DFT results

PET-OMat-S (machine-learned potential) predicts that Cu2 Rh5 [Immm] has an atomic volume of 14 A^3/atom. SCAN gives TiGa3 [Pm-3m] an atomic volume of 15 A^3/atom. When TiGa3 (I4/mmm) is measured, the volume is 15.67 Å³/atom (diffraction). WC predicts that Cr1 Pt5 [P4/mmm] ((001) in-plane biaxial strain of -0.5%) has a magnetic moment per atom of 0.1 μB per atom. MACE-MPA-0 (machine-learned potential) gives Al1 Pt12 Si3 [P4/mmm] a formation energy of -0.4 eV atom⁻¹. r²SCAN gives Ba1 Cd1 La2 S5 [I4/mcm] a D_calc of 4.942 g/cm^3, a mean distance to the closest neighbouring atom of 2.710 Å, a lattice constant a of 8.033 Å, a unit-cell parameter c of 14.32 Å and an average Cd-site bond length (4 nearest neighbors) of 2.464 Å. MACE-MPA-0 (machine-learned potential) predicts that MoSnPtTe6 [Cm] has an isotropic shear modulus μ (Hill approximation) of 13.32 GPa, an E_VRH of 35.16 GPa, a νH of 0.320, a longitudinal sound velocity vl (polycrystalline) of 2.588 km/s, an isotropic aggregate VS of 1.333 km/s and a Debye characteristic temperature from elastic data of 144.8 K. r²SCAN gives Bi4 Hf1 Pt4 Zr2 [Ama2] an atomic volume of 25 A^3/atom. SOGGA11 predicts that Ba1 Ge3 Ni1 [I4mm] (at the lattice parameters of BaPtGe3) has a DOS within ~0.2 eV of EF of 0.454 states/eV per atom. r²SCAN predicts that Al4 V5 [I4/mmm] has a lattice constant a of 8.671 Å, a unit-cell parameter c of 3.376 Å, a D_calc of 4.745 g/cm^3, a mean distance to the closest neighbouring atom of 2.595 Å, a minimum distance from V to its nearest neighbors of 2.563 Å and a maximum distance from V to its first-shell neighbors of 2.972 Å. LDA gives Co1 Hf1 Si2 Zr1 [I-4m2] a magnetic moment per atom of 0.1 μB per atom. PBEsol predicts that Ti3Sn [Pm-3m] has a DOS within ~0.2 eV of EF of 1.456 states/eV per atom. rVV10 predicts that ordered CdSnSe1.5Te0.5 [Amm2] has an atomic volume of 28 A^3/atom.